crystal  symmetry  theory  result  measured
trigonal Pt<sub>2</sub>CoO<sub>6</sub>  P-31m  r²SCAN  Curie temperature 226 K; mean field temperature 288 K; Curie Weiss temperature 288 K; magnon bandwidth 43 meV; spin wave stiffness 152 meV Å²; exchange stiffness 3.2 pJ/m  -
tetragonal CuTiBaAs<sub>2</sub>  I-4m2  r²SCAN  Curie temperature 137 K  -
rutile MoO<sub>2</sub>  -  r²SCAN  Curie temperature 488 K; spin wave stiffness 142 meV Å²; exchange stiffness 3.3 pJ/m  -
hexagonal Cu<sub>5</sub>Eu  P6/mmm  r²SCAN+U  Curie temperature 87 K; mean field temperature 96 K; Curie Weiss temperature 96 K; magnon bandwidth 8.5 meV; spin wave stiffness 44 meV Å²; exchange stiffness 1.5 pJ/m  Curie temperature = 57 K
monoclinic CuEuKH<sub>4</sub>  P2<sub>1</sub>/m  r²SCAN+U  Curie temperature 7.0 K; mean field temperature 20 K; Curie Weiss temperature 20 K; magnon bandwidth 3.4 meV; spin wave stiffness 1.1 meV Å²; exchange stiffness 0.03 pJ/m  -
tetragonal CoNiCa<sub>2</sub>O<sub>6</sub>  I4/m  r²SCAN  Curie temperature 145 K; mean field temperature 226 K; Curie Weiss temperature 226 K  -
monoclinic Ga<sub>5</sub>Fe<sub>2</sub>Hf<sub>4</sub>  P2/m  r²SCAN  Curie temperature 195 K  -
trigonal ReY<sub>2</sub>Ba<sub>3</sub>O<sub>9</sub>  P-3m1  r²SCAN  Curie temperature 69 K; mean field temperature 127 K; Curie Weiss temperature 127 K; magnon bandwidth 106 meV  -
triclinic VOF<sub>2</sub>  P1  r²SCAN+U  Curie temperature 17 K  -
Y8SnBi5  I-4  r²SCAN  Curie temperature 459 K  -
SrFeCoSi2  I-4m2  r²SCAN  Curie temperature 171 K; magnon bandwidth 432 meV  -
orthorhombic Zn<sub>8</sub>Co<sub>3</sub>Sc<sub>3</sub>  Immm  r²SCAN  Curie temperature 519 K  -
orthorhombic Ga<sub>4</sub>Sc<sub>4</sub>La<sub>3</sub>  Immm  r²SCAN  Curie temperature 118 K; mean field temperature 199 K; Curie Weiss temperature 199 K; magnon bandwidth 308 meV  -
rhombohedral Re<sub>2</sub>ScBa<sub>4</sub>O<sub>12</sub>  R-3m  r²SCAN  Curie temperature 118 K  -
Sc6MnIn2  P-62m  r²SCAN  Curie temperature 630 K  -
orthorhombic RhZnCuO<sub>4</sub>  Imma  r²SCAN  Curie temperature 79 K  -
triclinic Ir<sub>2</sub>Cu<sub>2</sub>Ca<sub>5</sub>O<sub>12</sub>  P1  r²SCAN  Curie temperature 58 K; mean field temperature 115 K; Curie Weiss temperature -119 K; magnon bandwidth 42 meV  -
orthorhombic GaFe<sub>2</sub>Sc<sub>6</sub>  Immm  r²SCAN  Curie temperature 375 K; magnon bandwidth 518 meV; spin wave stiffness 649 meV Å²; exchange stiffness 3.0 pJ/m  -
monoclinic Pt<sub>6</sub>Rh<sub>2</sub>V  C2/m  r²SCAN  Curie temperature 166 K; mean field temperature 183 K; Curie Weiss temperature 183 K; magnon bandwidth 135 meV; spin wave stiffness 835 meV Å²; exchange stiffness 3.2 pJ/m  -
LaNi2Pt  R-3m  r²SCAN  Curie temperature 71 K; spin wave stiffness 756 meV Å²; exchange stiffness 2.1 pJ/m  -
tetragonal MnCr<sub>4</sub>V<sub>5</sub>  P4/mmm  r²SCAN  Curie temperature 1140 K; spin wave stiffness 1390 meV Å²; exchange stiffness 12 pJ/m  -
orthorhombic Pd<sub>5</sub>Ir  Cmmm  r²SCAN  Curie temperature 99 K; mean field temperature 138 K; Curie Weiss temperature 83 K  -
monoclinic RhFeS<sub>4</sub>  P2<sub>1</sub>/c  r²SCAN  Curie temperature 161 K; mean field temperature 173 K; Curie Weiss temperature 173 K; magnon bandwidth 117 meV  -
orthorhombic Ru<sub>5</sub>CrTa<sub>6</sub>  Cmmm  r²SCAN  Curie temperature 51 K; mean field temperature 68 K; Curie Weiss temperature 67 K; spin wave stiffness 544 meV Å²; exchange stiffness 1.3 pJ/m  -
LaHgTc2O8  P-3m1  r²SCAN  Curie temperature 71 K; mean field temperature 115 K; Curie Weiss temperature 115 K; spin wave stiffness 331 meV Å²; exchange stiffness 0.52 pJ/m  -
monoclinic MnAg<sub>3</sub>Br<sub>2</sub>F<sub>6</sub>  C2/m  r²SCAN  Curie temperature 27 K; mean field temperature 31 K; Curie Weiss temperature 31 K; magnon bandwidth 10 meV  -
cubic VPd<sub>3</sub>Se<sub>4</sub>  P-43m  r²SCAN  Curie temperature 64 K; mean field temperature 75 K; Curie Weiss temperature 75 K; magnon bandwidth 54 meV; spin wave stiffness 425 meV Å²; exchange stiffness 0.79 pJ/m  -
monoclinic V<sub>2</sub>Eu<sub>3</sub>O<sub>8</sub>  C2  r²SCAN+U  Curie temperature 16 K; mean field temperature 29 K; Curie Weiss temperature 21 K; magnon bandwidth 4.2 meV; spin wave stiffness 3.0 meV Å²; exchange stiffness 0.14 pJ/m  -
orthorhombic Zn<sub>2</sub>MgLa<sub>2</sub>  Cmmm  r²SCAN  Curie temperature 91 K; mean field temperature 146 K; Curie Weiss temperature 146 K  -
hexagonal VS<sub>2</sub>  P6<sub>3</sub>mc  r²SCAN  Curie temperature 392 K; spin wave stiffness 715 meV Å²; exchange stiffness 5.4 pJ/m  -
cubic VPd<sub>3</sub>Te<sub>4</sub>  P-43m  r²SCAN  Curie temperature 257 K; mean field temperature 356 K; Curie Weiss temperature 356 K; magnon bandwidth 175 meV  -
hexagonal Al<sub>3</sub>PtSc<sub>2</sub>  P6<sub>3</sub>/mmc  r²SCAN  Curie temperature 152 K  -